Simulation summary

DFT-HSE06 gives ZrOSe [P213] a calculated E_gap of 2.95 eV.
DFT-HSE06 predicts that TlPd3O4 [Fm-3m, #225] has a calculated E_gap of 2.64 eV.
DFT-HSE06 gives Cd2GeSiN4 [I-4, #82] a calculated E_gap of 2.53 eV.
DFT-r2SCAN gives Cu8H [Fm-3m, #225] (NM calculation) a calculated E_gap of 0.00 eV.
DFT-r2SCAN predicts that TaReSi [P-62m] has a calculated E_gap of 0.00 eV. Experimentally, TaReSi (Ima2) has a band gap of 0 eV (a metal, no gap).
DFT-r2SCAN gives Pb15BeZr16O48 [Imm2] a calculated E_gap of 3.43 eV.
DFT-HSE06 gives HgTeSe2 [C2/m, #12] a calculated E_gap of 0.94 eV.
DFT-HSE06 predicts that SnP2S6 [R3, #146] has a calculated E_gap of 2.16 eV. Experimentally, it has a band gap of 2.3 eV (layered rhombohedral R3, single crystal, UV-Vis-NIR transmission).
DFT-HSE06 predicts that Ca3Cu12RhSn16O48 [P1, #1] has a calculated E_gap of 2.80 eV.
HSE06+D3 gives Na2Mo3Te3O16 [C2] a calculated E_gap of 3.68 eV. In the lab, Na2Mo3Te3O16 (C2) shows a band gap of 2.95 eV.
DFT-HSE06 predicts that Ti3B3N [Cmcm, #63] has a calculated E_gap of 0.00 eV.
DFT-HSE06 gives BaMnTeO6 [P312, #149] a calculated E_gap of 4.27 eV.